Calculated properties

Crystal  Space group  Case  measured  Theory  Remark  Theoretical Eg [eV]
AlAg₂BSe₄  I4̄  -  -  HSE06  -  2.39
Ba₅Te₃SSe  Cm  -  -  LDA  -  1.48
AgBa₂P  R3̄m  -  -  LDA  -  0.68
TlAlP₂  I4̄2d  -  -  HSE06  -  1.73
Rb₄I₃BrF₄  Amm2  under uniaxial strain of +1.5% in the [001] direction  -  SCAN+rVV10  -  1.73
SrPtAs  P-6m2  -  SrPtAs (P63/mmc): band gap = 0 eV (a metal, no gap)  PBEsol  -  0.00
stannite Cu2HgSnSe4  I-42m  -  band gap = 0.17 eV (tetragonal)  HSE06  -  0.32
half-Heusler ZrNiGe  F-43m  -  -  GW (G₀W₀@HSE06)  -  1.41
cubic TiC  -  under uniaxial strain of +0.75% in the [001] direction  -  HSE06  -  0.00
Ag2O3  Fdd2  -1.5% uniaxial strain along [001]  -  HSE06  -  1.91
Zn₅MgS₅Se  P3m1  constrained to the CdZn₅S₅Se lattice  -  HSE06  -  2.73
SnRbAs  P3m1  -  -  HSE06  -  0.70
CaSrNCl  R3m  -  -  HSE06  -  3.18
SnHg2TeSSe  P21  -  -  CAM-B3LYP  -  3.92
GaPtPdTi  F4̄3m  -  -  r2SCAN+SOC  -  0.00
PdTeO₄  C2/c  -  -  HSE06  -  2.10
Pt₃YGe  P4mm  -  -  rev-vdW-DF2  -  0.00
Al₃InN₄  Amm2  -  -  B1WC  -  3.11
In₄Cs₄PoTe₃  I4mm  -  -  PBEsol  -  0.00
BiSnIn₅Sb₂Te  P1  -  -  HSE06  -  0.00
CuRu₄Ta₃  Pmmm  under uniaxial strain of +1.5% in the [001] direction  -  r2SCAN+SOC  -  0.00
Sn2TiSe4Te2  C2/m  at 1.5 GPa  -  HSE06+D3(BJ)  -  0.00
Fe₂MgO₃  C2/m  under 1.5 GPa pressure  -  HSE06  not the ground state; doubtful  2.71
InSbSe₃  Cmc2₁  under uniaxial strain of +1.5% in the [100] direction  unstrained InSbSe3 (Pnma): band gap = 0.92 eV (optical measurement)  GW (G₀W₀@HSE06)  -  0.72